Simulation summary

Crystal  Symmetry  measured  Method  Result
HgSnBiAs  I2$_{1}$2$_{1}$2$_{1}$, orthorhombic  -  PBEsol  mean density of states in a window of roughly ±0.2 eV centred on E$_{F}$ 0.153 states/eV per atom
HfTiCN  P2/m, monoclinic  HfTiCN (alloy, Fm-3m): Poisson's ratio 0.21 (sound velocity)  PBEsol  mean density of states in a window of roughly ±0.2 eV centred on E$_{F}$ 0.297 states/eV per atom; modulus of rigidity (Hill average) 197.8 GPa; Young's modulus (Voigt–Reuss–Hill average) 476.4 GPa; ν (Hill average) 0.204; longitudinal sound speed in the polycrystalline material 7.384 km/s; transverse wave speed c$_{T}$ in a polycrystalline solid 4.501 km/s